Simulation summary

YAl3B4O12 [#155], 16 GPa; evGW@r2SCAN; calculated smallest direct gap: 9.511 eV; vs experimental value: YAl3B4O12 (R32) at ambient pressure: optical gap = 7.29 eV (vacuum-ultraviolet transmission cutoff)
NaSrRhF6 [#149]; GGA-PBEsol; calculated smallest direct gap: 2.064 eV
Hg5ZnS4TeSe [#6], 2 GPa; r²SCAN; volume: 26 Å³ per atom
zincblende gallium nitride, uniaxial [110] strain of -2.4%, laterally clamped; GGA-PBEsol (remark: without LO-TO splitting); highest zone-center phonon: 560 cm⁻¹; vs experimental value: unstrained GaN (F-43m): highest zone-centre phonon = 552 cm⁻¹
Ba2SnGeO6 [#123]; rigid-ion Morse (force field); volume: 13 Å³ per atom
IrCu8 [#139]; SevenNet-l3i5 (machine-learned potential); bulk modulus: 164 GPa
Ir3PdCu2 [#99]; BEEF-vdW; density of states within about 0.2 eV of the Fermi level: 1.133 states/eV per atom
CaZrN2 [#166]; vdW-DF3-opt2; bulk modulus: 172 GPa